DFT results

Q: What does MACE-MPA-0 (machine-learned potential) give for Ba1 Mn1 Sb2 [I-4m2] (at 8 GPa)?
A: The cell volume per atom is 26 A^3/atom.
As measured, Ba1 Mn1 Sb2 (I4/mmm) at ambient pressure has a volume of 31.22 Å³/atom (diffraction).

Q: What does LAK give for In1 N4 Sc2 Y1 [P2/m]?
A: The cell volume per atom is 13 A^3/atom.

Q: What does DFT (PBEsol) give for Ba1 O6 Pb1 Sn2 [P4/mmm]?
A: The cell volume per atom is 14 A^3/atom.

Q: What does PW91 give for sodium bismuth titanate [P4mm] (+1.5% biaxial strain in the (001) plane)?
A: The cell volume per atom is 13 A^3/atom.

Q: What does DFT (PBE) give for Au4 P4 Pb1 Sn1 [Amm2]?
A: The cell volume per atom is 21 A^3/atom.

Task: estimate the SevenNet-l3i5+D3(BJ) (machine-learned potential) result for BiSbTe2 [P3m1] (+2.4% biaxial strain in the (0001) plane).
Answer: cell volume per atom 33 A^3/atom

Q: What does DFT (PBEsol) give for KTaO3 [R-3]?
A: The cell volume per atom is 15 A^3/atom.
In the lab, KTaO3 (Pm-3m) shows a volume of 12.69 Å³/atom (298 K, diffraction).

Q: What does PET-OMat-S (machine-learned potential) give for Al3 Ga2 N6 Y1 [P3m1] (-3.6% biaxial strain in the (0001) plane)?
A: The cell volume per atom is 9 A^3/atom.

Q: What does MACE-MPA-0 (machine-learned potential) give for Ag1 Cu2 La2 [P4/mbm]?
A: The cell volume per atom is 24 A^3/atom.

Task: estimate the DFT (PBEsol) result for Al1 As1 Ga2 N2 [P3m1].
Answer: cell volume per atom 14 A^3/atom

Q: What does DFT (r2SCAN) give for Sn2ZrTiO6 [P4mm]?
A: The cell volume per atom is 14 A^3/atom.

Q: What does SevenNet-l3i5 (machine-learned potential) give for Cs2PbSnI6 [P4/m]?
A: The cell volume per atom is 50 A^3/atom.

Task: estimate the DFT-LDA result for N4 Nb1 Ta2 V1 [P3m1] (at 6 GPa).
Answer: cell volume per atom 12 A^3/atom

Q: What does DFT (PBEsol) give for Al3 Ga5 N8 [Cm] (-1% uniaxial strain along [001])?
A: The cell volume per atom is 11 A^3/atom.

Task: estimate the DFT (PBEsol) result for molybdenum mononitride [P6_3/mmc] (+2.4% uniaxial strain along [0001]).
Answer: cell volume per atom 10 A^3/atom
In experiments on unstrained MoN (P63mc), the volume is 10.01 Å³/atom (diffraction).

Task: estimate the MACE-MPA-0 (machine-learned potential) result for Ba2ScNbSe6 [Fm-3m].
Answer: cell volume per atom 28 A^3/atom

Task: estimate the DFT-LDA result for C1 N1 Ti1 V1 [P4/mmm] (-2% uniaxial strain along [001]).
Answer: cell volume per atom 9 A^3/atom

Task: estimate the CHGNet 0.3.0 (machine-learned potential) result for Ag1 Hf2 [I4/mmm] (remark: doubtful: it relaxed to a cell whose proportions differ from the given one's by over 8%).
Answer: cell volume per atom 21 A^3/atom

Q: What does DFT (PBE) give for N6 Nb1 Ta3 V2 [P321] (-1.6% biaxial strain in the (0001) plane)?
A: The cell volume per atom is 10 A^3/atom.

Task: estimate the PET-MAD-S 1.6 (machine-learned potential) result for C1 Hf1 N1 W1 [P4/mmm].
Answer: cell volume per atom 11 A^3/atom

Task: estimate the SevenNet-l3i5 (machine-learned potential) result for Na1 P2 Sb1 [Fd-3m].
Answer: cell volume per atom 41 A^3/atom

Q: What does RPBE give for Ga1 O8 Si2 V1 [I-4m2]?
A: The cell volume per atom is 10 A^3/atom.

Q: What does DFT (PBEsol) give for Bi1 Na2 Sb1 Sc1 [P4/nmm]?
A: The cell volume per atom is 30 A^3/atom.

Q: What does DFT (r2SCAN) give for In3Ga2P2As3 [R3m] (at 1 GPa)?
A: The cell volume per atom is 25 A^3/atom.